Computed values

GeTe (germanium telluride) (#216); PET-MAD-S 1.6 (machine-learned potential); energy relative to the R3m structure 267.9 meV/atom
TiCoCu2 (Pmmm); MACE-MPA-0 (machine-learned potential); bulk modulus 133 GPa
HfTiN (Cmmm); DFT-r2SCAN; density of states within about 0.2 eV of the Fermi level 0.425 states/eV per atom
BaZrO2 (R3m); rev-vdW-DF2; volume 20.8 Å³ per atom
NiAs-type aluminum arsenide (#194); DFT-PBEsol; density of states within about 0.2 eV of the Fermi level 0.196 states/eV per atom; mean Fermi velocity 6.598 10⁵ m/s; energy relative to the wurtzite structure 165.7 meV/atom
Re$_4$V (#69); DFT-PBE; volume 14.7 Å³ per atom
Hf$_2$N$_6$Ti$_3$V (#8); DFT-r2SCAN; density of states within about 0.4 eV of the Fermi level 0.389 states/eV per atom
CuInO$_2$ (copper indium oxide) (#156); SevenNet-0 (machine-learned potential); volume 14.2 Å³ per atom [experiment: CuInO2 (R-3m): volume 13.60 Å³/atom (diffraction)]
C$_2$Nb$_3$Ti (#8); DFT-PBE (remark: doubtful); density of states within about 0.2 eV of the Fermi level 0.356 states/eV per atom
Cd$_4$S$_2$SeTe (#6); PBE+D3(BJ); calculated smallest direct gap 0.262 eV
CoRuGeSi (P4mm); DFT-PBEsol; lattice constant a 3.119 Å; lattice constant c 5.234 Å; density 8.501 g/cm³; mean distance to the nearest neighbour 2.369 Å; shortest distance from Co to its first shell of neighbours 2.334 Å; longest distance from Co to its first shell of neighbours 2.349 Å
PdPtSe$_2$Te$_2$ (#6), +2.4% uniaxial strain along [010]; DFT-PBEsol; lattice constant a 4.859 Å; lattice constant b 4.003 Å; lattice constant c 6.720 Å; density 9.081 g/cm³; mean distance to the nearest neighbour 2.593 Å; shortest distance from Pd to its first shell of neighbours 2.583 Å
BiCoFe$_2$O$_6$ (#14); DFT-r2SCAN; largest spin moment on one atom 3.930 μB
InS, sheet; PBEsol+D3; ionization potential 6.41 eV
Co$_2$Cu$_2$Ni (#44), +1% biaxial strain in the (010) plane; MACE-MPA-0 (machine-learned potential); energy relative to the unstrained cell 1.633 meV/atom; mean in-plane stress, positive in tension 2.245 GPa
HfO$_6$Si$_2$ (#21), +3% shear strain between [001] and [100]; HSE06@PBE; calculated band gap 6.62 eV
AuCo$_2$FeNi$_4$ (#25), +1% biaxial strain in the (100) plane; DFT-PBE; net magnetic moment 1.07 μB per atom
cubic strontium nickel tungstate (#225); PET-OMat-S (machine-learned potential); volume 12.8 Å³ per atom [experiment: Sr2NiWO6 (I4/m): volume 12.22 Å³/atom (diffraction)]
SbSi$_2$Ti$_2$Y (#99), at 2 GPa; AM05; volume 19.0 Å³ per atom
Cu$_2$GeSe$_3$ (copper germanium selenide) (#8); DFT-PBEsol; formation energy -0.18 eV per atom [experiment: Cu2GeSe3 (Cc): formation enthalpy -170 kJ/mol (at 298 K, by electromotive force measurements)]
CaFCl (P63/mmc), +0.75% uniaxial strain along [1-100]; PBE+D3; calculated band gap 5.54 eV
Cr$_3$Mn$_3$Ni$_{16}$Si$_7$ (#1); DFT-PBE; lattice constant a 7.828 Å; lattice constant b 7.829 Å; lattice constant c 7.830 Å
WTeO6, sheet; DFT-PBEsol (remark: doubtful); density of states within about 0.2 eV of the Fermi level 0.159 states/eV per atom
MnO$_2$SSr (#123); DFT (LDA); volume 13.3 Å³ per atom
CrO$_6$Re (#123), at 5 GPa; DFT-r2SCAN; volume 12.1 Å³ per atom
Cu$_3$IrTi$_4$ (#123); RPBE; lowest optical phonon at the zone centre (negative if imaginary) -47.04 cm⁻¹
BaHf$_2$O$_6$Sr (#123), +1.6% biaxial strain in the (001) plane; DFT-PBE; lattice constant a 4.232 Å; lattice constant c 8.271 Å; density 7.598 g/cm³; mean distance to the nearest neighbour 2.261 Å; shortest distance from Hf to its first shell of neighbours 2.044 Å; longest distance from Hf to its first shell of neighbours 2.116 Å
LiBiV4O12 (P-1), at 5 GPa; LAK; mean electron effective mass 2.64 electron masses
MgPbS$_2$ (#140); DFT-PBE; lowest optical phonon at the zone centre (negative if imaginary) -55.00 cm⁻¹
Bi$_2$Hg (#191); PET-OMAD-S (machine-learned potential); formation energy 0.03 eV per atom
Sn2GeSiO8 (I-4); rigid-ion Morse (force field); lowest optical phonon at the zone centre (negative if imaginary) 44.90 cm⁻¹
K2W3O9 (P-3m1), -1.5% uniaxial strain along [11-20], other dimensions held; MACE-MPA-0 (machine-learned potential); energy relative to the unstrained cell 2.699 meV/atom; uniaxial stress, positive in tension -4.389 GPa